Calculated properties

DFT (PBEsol) run on ScPt2Zn [P4/mmm, no. 123], neutral Zn on the Pt site (Zn_Pt), 32-atom supercell finished: density of electronic states g(E) within roughly 0.4 eV on either side of the Fermi level = 0.302 states/eV per atom
HSE06 hybrid DFT run on BaCuBi [P-6m2, no. 187] finished: density of electronic states g(E) within roughly 0.4 eV on either side of the Fermi level = 0.134 states/eV per atom
rVV10 run on Bi10Te3 [R-3m, no. 166], neutral Bi on the Te site (Bi_Te) (6-fold site), 52-atom supercell finished: density of electronic states g(E) within roughly 0.4 eV on either side of the Fermi level = 0.272 states/eV per atom
HISS run on MgRh2Si [Fm-3m, no. 225], neutral vacant Rh site (Vac_Rh), 32-atom supercell finished: density of electronic states g(E) within roughly 0.4 eV on either side of the Fermi level = 0.210 states/eV per atom
DFT (PBEsol) run on Mo3MnRu2 [P4/mmm, no. 123] finished: density of electronic states g(E) within roughly 0.4 eV on either side of the Fermi level = 1.180 states/eV per atom, spin polarization ratio near the Fermi energy = -2.65 %, largest single-site spin moment (m_max) = 0.546 Bohr magnetons
DFT (PBEsol) run on TiMo8 [I4/mmm, no. 139] finished: density of electronic states g(E) within roughly 0.4 eV on either side of the Fermi level = 0.588 states/eV per atom
DFT (PBEsol) run on V2W3CN4 [P3m1, no. 156], neutral vacant N site (Va_N) (site 3 of 4), 40-atom supercell finished: density of electronic states g(E) within roughly 0.4 eV on either side of the Fermi level = 0.275 states/eV per atom
optB88-vdW run on Y2PtSi3 [P6/mmm], Ge substituting for Si, 1 in 12 finished: density of electronic states g(E) within roughly 0.4 eV on either side of the Fermi level = 0.337 states/eV per atom
HSE03 run on TaCo2Al [Fm-3m, no. 225], W-for-Ta substitution (W_Ta), 1-in-8 replacement finished: density of electronic states g(E) within roughly 0.4 eV on either side of the Fermi level = 0.175 states/eV per atom, spin polarization ratio near the Fermi energy = 56.35 %, cell spin magnetic moment = 17 Bohr magnetons, largest single-site spin moment (m_max) = 1.421 Bohr magnetons
HSE06 hybrid DFT run on ordered Ta0.5Nb0.5Mo [Pmmm, no. 47], neutral Ta on the Mo site (Ta_Mo) (next to 4 Mo and 4 Ta), 32-atom supercell finished: density of electronic states g(E) within roughly 0.4 eV on either side of the Fermi level = 0.637 states/eV per atom
r2SCAN+SOC run on HfZrBiSb [P-3m1, no. 164], Sn-for-Sb substitution (Sn_Sb) (next to 6 Zr), 1-in-8 replacement finished: density of electronic states g(E) within roughly 0.4 eV on either side of the Fermi level = 0.403 states/eV per atom
DFT (PBEsol) run on HfTi2VSi8 [P1], neutral V-on-Si antisite (next to 2 Hf, 2 Si, 2 Ti and 2 V), 36-atom cell finished: density of electronic states g(E) within roughly 0.4 eV on either side of the Fermi level = 0.426 states/eV per atom
r2SCAN meta-GGA run on ScPd14Ag [P4/mmm], neutral Pd vacancy (site 4 of 5), 32-atom cell finished: density of electronic states g(E) within roughly 0.4 eV on either side of the Fermi level = 1.132 states/eV per atom
SOGGA run on elpasolite Cs2NaErCl6 (remark: doubtful: the cells may be in different spin or electronic states, so their differences needn't come from the stated change) finished: density of electronic states g(E) within roughly 0.4 eV on either side of the Fermi level = 0.574 states/eV per atom
r2SCAN+SOC run on beta-ditantalum nitride finished: density of electronic states g(E) within roughly 0.4 eV on either side of the Fermi level = 0.346 states/eV per atom
DFT (PBEsol) run on ordered Mg0.5Cd0.5S0.75Te0.25 [Cmmm, no. 65], neutral vacant S site (Vac_S) (next to 4 Cd and 2 Mg), 32-atom supercell (remark: doubtful: the average over energy may be far from the value at the Fermi level itself, and can even change the other way) finished: density of electronic states g(E) within roughly 0.4 eV on either side of the Fermi level = 0.061 states/eV per atom
DFT (PBEsol) run on A15 V3Ge, Sb-for-Ge substitution (Sb_Ge), 1-in-8 replacement finished: density of electronic states g(E) within roughly 0.4 eV on either side of the Fermi level = 1.231 states/eV per atom
DFT (PBEsol) run on Nb9Ni2Pt16 [C2/m, no. 12], pair in the middle configuration finished: density of electronic states g(E) within roughly 0.4 eV on either side of the Fermi level = 0.580 states/eV per atom, pair interaction energy (negative = attractive) = -0.048 eV
HSE06 hybrid DFT run on Sc2TiInO [P4/mmm, no. 123], vanadium-for-Ti substitution, 1-in-6 replacement finished: density of electronic states g(E) within roughly 0.4 eV on either side of the Fermi level = 0.440 states/eV per atom, spin polarization ratio near the Fermi energy = 13.55 %, cell spin magnetic moment = 14.4 Bohr magnetons, largest single-site spin moment (m_max) = 2.282 Bohr magnetons
r2SCAN+rVV10 run on Rh2CoSb [I4/mmm, no. 139] finished: density of electronic states g(E) within roughly 0.4 eV on either side of the Fermi level = 0.358 states/eV per atom, spin polarization ratio near the Fermi energy = -5.62 %, largest single-site spin moment (m_max) = 1.979 Bohr magnetons [experiment: ordered moment = 1.95 μB (single crystal, for Co, 25 K, XMCD sum rules)]
DFT (PBEsol) run on Sr5Al6 [P-6m2], Ba substituting for Sr (14-fold site), 1 in 20 finished: density of electronic states g(E) within roughly 0.4 eV on either side of the Fermi level = 0.605 states/eV per atom
DFT (PBEsol) run on monazite europium phosphate, neutral interstitial Eu (Eu_i), 24-atom supercell finished: density of electronic states g(E) within roughly 0.4 eV on either side of the Fermi level = 1.511 states/eV per atom, spin polarization ratio near the Fermi energy = 100 %, cell spin magnetic moment = 33 Bohr magnetons, largest single-site spin moment (m_max) = 6.448 Bohr magnetons
r2SCAN+D3(BJ) run on ordered ZrTa0.5Nb0.5Te4 [P-3m1, no. 164], neutral Nb on the Zr site (Nb_Zr), 36-atom supercell finished: density of electronic states g(E) within roughly 0.4 eV on either side of the Fermi level = 0.506 states/eV per atom
r2SCAN+rVV10 run on CoIn6 [P4/mmm, no. 123], neutral vacant In site (Vac_In) (site 2 of 3), 28-atom supercell finished: density of electronic states g(E) within roughly 0.4 eV on either side of the Fermi level = 0.571 states/eV per atom